At the HSE06 level, tetragonal calcium titanate in I4/mcm (+0.75% uniaxial strain along [110]) shows a computed smallest direct gap of 3.832 eV, an energy relative to the unstrained cell of 0.576 meV/atom and a uniaxial stress, positive in tension of 2.175 GPa. Measurements on unstrained CaTiO3 (orthorhombic perovskite, Pnma) find a smallest direct gap of 3.5 eV (Gamma-Gamma, approximate).

At the HSE06+D3 level, ditellurium iodide (Te<sub>2</sub>I) in C2/m (+2.25% shear strain between [001] and [010]) shows a computed smallest direct gap of 1.353 eV, an energy relative to the unstrained cell of 0.624 meV/atom and a shear stress of 0.230 GPa.

At the HSE06 level, RuWO<sub>4</sub> in I4<sub>1</sub>md shows a computed smallest direct gap of 1.324 eV.

At the PBEsol level, Mg<sub>5</sub>HgSe<sub>3</sub>Te<sub>3</sub> in P3m1 shows a computed smallest direct gap of 0.650 eV.

According to HSE06, SbIn<sub>3</sub>Te<sub>6</sub> in P2<sub>1</sub>/m has a computed smallest direct gap of 1.093 eV.

According to HSE06, Sr<sub>2</sub>Ca<sub>2</sub>Sb<sub>2</sub>S in I4/mmm (+2.25% shear strain between [001] and [110]) has a computed smallest direct gap of 1.706 eV, a hole mass (harmonic mean over directions) of 0.355 m_e, an energy relative to the unstrained cell of 1.024 meV/atom and a shear stress of 0.440 GPa.

According to HSE06+D3, C<sub>13</sub>H<sub>10</sub>N<sub>4</sub>Te<sub>5</sub> in C2 (-0.75% biaxial strain in the (010) plane) has a computed smallest direct gap of 2.068 eV.

According to mTASK, Ag<sub>3</sub>CuS<sub>2</sub> in I4<sub>1</sub>/a (-1.6% biaxial strain in the (001) plane) has a computed smallest direct gap of 1.616 eV. Experiment gives Ag3CuS2 (I41/amd) an optical gap of 1.05 eV (at room temperature, by diffuse reflectance, on a powder).

According to SOGGA11-X, wurtzite-stannite copper zinc germanium selenide (on the lattice of Cu2ZnSiSe4) has a computed smallest direct gap of 2.920 eV and a median energy of the optical transitions of 7.644 eV. Experimentally, unstrained Cu2ZnGeSe4 (I-4) has a band gap of 1.38 eV (powder, diffuse reflectance).

According to GLLB-SC, SrPb<sub>5</sub>Te<sub>6</sub> in C2/m (-1.5% biaxial strain in the (001) plane) has a computed smallest direct gap of 1.871 eV.

At the HSE06 level, zirconium germanate (ZrGeO<sub>4</sub>) in P4/nbm (+2% biaxial strain in the (001) plane, other dimensions held) shows a computed smallest direct gap of 5.197 eV, an energy relative to the unstrained cell of 13.45 meV/atom and a mean in-plane stress, positive in tension of 10.06 GPa.

At the SCAN+rVV10 level, Sr<sub>4</sub>ZnCdO<sub>6</sub> in C2/m (at 6 GPa) shows a computed smallest direct gap of 1.278 eV.

According to HSE06+D3, C<sub>6</sub>H<sub>16</sub>Al<sub>2</sub>Cl<sub>4</sub>N<sub>2</sub> in P-1 has a computed smallest direct gap of 7.239 eV.

According to HSE06, Bi2TaNbO8 in P2/c (on the lattice of Bi2TaVO8) has a computed smallest direct gap of 4.482 eV.

According to GLLB-SC, KAuCl4 in P21/c (+1.6% uniaxial strain along [010]) has a computed smallest direct gap of 2.711 eV.

According to PBEsol, Fe2TeSeS2 in Pm, #6 ((100)-plane biaxial strain: +2%) (remark: doubtful: the gap is so narrow that the bands may be crossed or inverted) has a computed smallest direct gap of 0.399 eV.

At the SCAN+rVV10 level, CsRbSrH4 in Cmcm (on the lattice of CsRbCaH4) shows a computed smallest direct gap of 3.165 eV.

At the GW (G0W0@HSE06) level, low cristobalite (silica) shows a computed smallest direct gap of 9.268 eV. In the lab, SiO2 (P42/mnm) shows an optical gap of 8.75 eV (single crystal, 290 K, optical absorption threshold).

At the r2SCAN level, Al<sub>3</sub>PAsSb in P3m1 shows a computed smallest direct gap of 0.960 eV.

At the HSE06+D3(BJ) level, La<sub>2</sub>GeCl<sub>2</sub> in R-3m shows a computed smallest direct gap of 0.949 eV.

At the revPBE0 level, Cd<sub>3</sub>Hg<sub>2</sub>S<sub>4</sub>Te in Imm2 shows a computed smallest direct gap of 1.449 eV.

According to LMBJ, SrTaH<sub>7</sub> in P2<sub>1</sub>/m (at 9 GPa) has a computed smallest direct gap of 2.716 eV.

According to GW (G0W0@r2SCAN), C<sub>5</sub>FeO<sub>5</sub> in C2/c has a computed smallest direct gap of 6.384 eV.

At the r2SCAN0 level, InCuTiCl6 in P312 (+1.5% biaxial strain in the (0001) plane) shows a computed smallest direct gap of 2.459 eV.

According to DD-r2SCANH, Zn4SSe3 in Amm2 (-1.5% uniaxial strain along [010]) has a computed smallest direct gap of 2.799 eV.

According to HSE06, Li2SrGeSe4 in I-42m has a computed smallest direct gap of 2.268 eV.

According to rVV10, CH<sub>8</sub>N<sub>4</sub>O<sub>4</sub>Te in P-1 has a computed smallest direct gap of 2.486 eV.

At the HSEsol level, periclase (magnesium oxide) shows a computed smallest direct gap of 6.378 eV. As measured, MgO (Fm-3m) has a band gap of 7.8 eV (rock-salt, approximate).

According to HSE06, CaK<sub>2</sub>Se<sub>2</sub> in P-3m1 (+0.8% biaxial strain in the (10-10) plane) has a computed smallest direct gap of 3.003 eV, an energy relative to the unstrained cell of 0.496 meV/atom and a mean in-plane stress, positive in tension of 0.250 GPa.

According to r2SCAN, GaAl<sub>2</sub>As<sub>3</sub> in P3m1 has a computed smallest direct gap of 1.500 eV.

At the HSE06 level, Cs<sub>2</sub>PbTe<sub>2</sub> in Ibam (-2.4% biaxial strain in the (001) plane) shows a computed smallest direct gap of 2.139 eV, an energy relative to the unstrained cell of 5.050 meV/atom and a mean in-plane stress, positive in tension of -0.676 GPa.

At the GLLB-SC level, HfO2 in Pca21 shows a computed smallest direct gap of 7.772 eV. In experiments on HfO2 (monoclinic, P21/c), the smallest direct gap is 5.61 eV (powder, 300 K, diffuse reflectance).